{"compound": "C1 N1 Nb2", "space_group": "R-3m", "system": "+1.6% uniaxial strain along [0001]", "method": "PET-MAD-S 1.6 (machine-learned potential)", "remark": "without LO-TO splitting", "top zone-centre optical mode [1/cm]": 606}
{"compound": "1T-SnSe2", "space_group": "P-3m1", "system": "-1.5% uniaxial strain along [0001]", "method": "PBE+D3(BJ)", "remark": "without LO-TO splitting", "top zone-centre optical mode [1/cm]": 238}
{"compound": "Al3P2As", "space_group": "Imm2", "method": "PBEsol", "remark": "without LO-TO splitting", "top zone-centre optical mode [1/cm]": 431}
{"compound": "Ag1 Bi1 Li2", "space_group": "Cmcm", "method": "PBE", "remark": "without LO-TO splitting", "top zone-centre optical mode [1/cm]": 340}
{"compound": "ordered Mo0.5W0.5S2", "system": "two-dimensional crystal", "method": "GFN1-xTB (tight binding)", "remark": "without LO-TO splitting", "top zone-centre optical mode [1/cm]": 433}
{"compound": "InGaSb2", "space_group": "P3m1", "method": "PET-OMat-S (machine-learned potential)", "remark": "without LO-TO splitting", "top zone-centre optical mode [1/cm]": 190}
{"compound": "anatase TiO2", "space_group": "I41/amd", "system": "+2% biaxial strain in the (001) plane", "experiment": "unstrained TiO2 (anatase, I41/amd): highest zone-centre phonon = 639 cm⁻¹ (powder, Raman)", "method": "PET-OMat-S (machine-learned potential)", "remark": "without LO-TO splitting", "top zone-centre optical mode [1/cm]": 563}
{"compound": "Mo1 Pt1", "space_group": "P4/mmm", "method": "LDA", "remark": "without LO-TO splitting", "top zone-centre optical mode [1/cm]": 193}
{"compound": "GeS", "space_group": "R3m", "method": "LDA", "remark": "without LO-TO splitting", "top zone-centre optical mode [1/cm]": 128}
{"compound": "Sc2H3P3O9", "space_group": "P63/m", "system": "+1.2% biaxial strain in the (0001) plane", "method": "SevenNet-0 (machine-learned potential)", "remark": "without LO-TO splitting", "top zone-centre optical mode [1/cm]": 2353}
{"compound": "ordered Ge0.5Si0.5O2", "space_group": "Cmmm", "system": "on the lattice of TiSiO4", "method": "PBEsol", "remark": "without LO-TO splitting", "top zone-centre optical mode [1/cm]": 806}
{"compound": "sulvanite-type Cu3TaS4", "experiment": "Cu3TaS4 (P-43m): highest zone-centre phonon = 413 cm⁻¹ (nanostructure, Raman)", "method": "PBEsol", "remark": "without LO-TO splitting", "top zone-centre optical mode [1/cm]": 414}
{"compound": "Sb2 Te3", "space_group": "R-3m", "system": "at 1.5 GPa", "experiment": "Sb2 Te3 (R-3m) at ambient pressure: highest zone-centre phonon = 166.4 cm⁻¹ (Raman)", "method": "r²SCAN+rVV10", "remark": "without LO-TO splitting", "top zone-centre optical mode [1/cm]": 176}
{"compound": "Li1 Mg7", "space_group": "P-6m2", "system": "-0.5% biaxial strain in the (0001) plane", "method": "MEAM (force field)", "remark": "without LO-TO splitting", "top zone-centre optical mode [1/cm]": 249}
{"compound": "C2 Si1 Ta1", "space_group": "P3m1", "method": "PET-OMat-S (machine-learned potential)", "remark": "without LO-TO splitting", "top zone-centre optical mode [1/cm]": 794}
{"compound": "C2 V1 W1", "space_group": "P3m1", "method": "PET-OMat-S (machine-learned potential)", "remark": "without LO-TO splitting", "top zone-centre optical mode [1/cm]": 648}